compound  space group  case  functional  remark  result  experiment
AlRh5  P4/mmm  (110) facet, slab thickness = 7.7 Å  MS-PBEl  -  DOS within ~0.2 eV of E_F 1.477 states/eV per atom  -
Zr2Ti3C5  Immm  Sc substituting for Ti (site 2 of 2), 1 in 15  r2SCAN meta-GGA  -  cell parameter a 3.182 Å; lattice constant b 4.525 Å; c-axis length 15.91 Å; mean dopant–neighbour distance over the 6 closest atoms 2.270 Å; volumetric strain based on volume per atom 0.813 %  -
α-cristobalite SiO2  P41212  (001) facet, slab thickness = 12.3 Å  HSE06 hybrid DFT  -  average nearest-neighbor distance 1.587 Å; film thickness (nucleus to nucleus) 11.49 Å; smallest interatomic separation 1.509 Å  -
Co8Rh  I4/mmm  -  DFT (PBEsol)  -  formation energy 0.0 eV/atom  -
Li6NCl3  P-3m1  -  DFT (PBEsol)  -  cell parameter a 3.601 Å; c-axis length 12.38 Å  -
Pd3AuBi2Sb6  R-3  neutral Bi-on-Au antisite, 48-atom cell  r2SCAN meta-GGA  -  avg. 1NN radial relaxation around the defect (+ outward, − inward) 0.231 Å; max. displacement of host atoms 0.232 Å  -
ordered In0.6Ga0.4P  I-4m2  -  DFT-LDA  -  CBM effective mass 0.05 m0  -
Sr5Cu2O8  I4/mmm  neutral N interstitial, 45-atom cell  PBEsol+SOC  doubtful: the moment doesn't fit the electron count, so bands are partly filled on this k-mesh  net spin magnetization integrated over the cell 0.784 μB; maximum spin magnetic moment on a single atom 0.313 μB; highest atom-resolved orbital moment m_L in absolute value 0.014 μB  -
AlTiLaGe2  I-4m2  neutral missing titanium atom (V_Ti), supercell size: 25 atoms, reference: pure elements  DFT (PBEsol)  -  energy of formation 1.5 eV  -
PbRhZrLi  F-43m  (110) facet, slab thickness = 11.5 Å  r2SCAN meta-GGA  -  average nearest-neighbor distance 2.685 Å; film thickness (nucleus to nucleus) 12.05 Å; smallest interatomic separation 2.591 Å  -
Pb2HfSnO6  R3  Ga substituting for Pb (site 1 of 2), 1 in 6  r2SCAN meta-GGA  -  net spin magnetization integrated over the cell 1.001 μB; maximum spin magnetic moment on a single atom 0.415 μB  -
MnAgBr3  C2/m  -  SOGGA  -  calculated electronic band gap 1.6 eV  -
NaIrS2  P-3m1  neutral Na vacancy, 36-atom cell  r2SCAN meta-GGA  -  avg. 1NN radial relaxation around the defect (+ outward, − inward) 0.002 Å; max. displacement of host atoms 0.086 Å  -
TaNa2RbSe4  I-42m  (100) facet, slab thickness = 11.3 Å  HSE06 hybrid DFT  -  calculated E_g (direct) 2.789 eV  -
Na6H2ClF3  Cm  -  r2SCAN meta-GGA  -  calculated electronic band gap 4.2 eV  -
GaTl2Zr  Fmmm  -  HSE06 hybrid DFT  -  DOS within ~0.4 eV of E_F 0.288 states/eV per atom  -
In3Ir  Pnma  (010) facet, slab thickness = 12.5 Å  HSE06 hybrid DFT  -  calculated electronic band gap 0.0 eV  bulk In3Ir (P42/mnm): band gap 0 eV (metallic, no gap)
SrY2Al9  R-3m  Zr substituting for Sr, 1 in 4  r2SCAN+SOC  -  DOS within ~0.4 eV of E_F 0.439 states/eV per atom  -
ReMoS3Te  Pmn21  two-dimensional structure, 1-layer slab  r2SCAN+D3(BJ)-ATM  doubtful: the differences between the cells may be largely numerical noise or rounding  DOS within ~0.2 eV of E_F 0.635 states/eV per atom  -
As2Se3  -  silicon-on-arsenic substitution (Si_As) (6-fold site) in a sheet, with 6.25% silicon  HSE06 hybrid DFT  -  EA 4.3 eV  -
TiTaO4  P2/c  (001) surface, 10.0 Å film  PBEsol+U  doubtful: it includes the strain energy of another functional's geometry  surface energy γ 1.0 J m⁻²  -
In6GaP5As2  Cm  -  HISS  -  calculated largest spacing between adjacent energy levels near the Fermi level 1.011 eV; calculated highest occupied to lowest unoccupied eigenvalue gap 1.011 eV  -
TiCr2Te5S  Cm  -  rVV10  -  formation energy -0.4 eV/atom  -
NiCu2Zn3  P-3m1  -  r2SCAN+rVV10  -  formation energy -0.1 eV/atom  -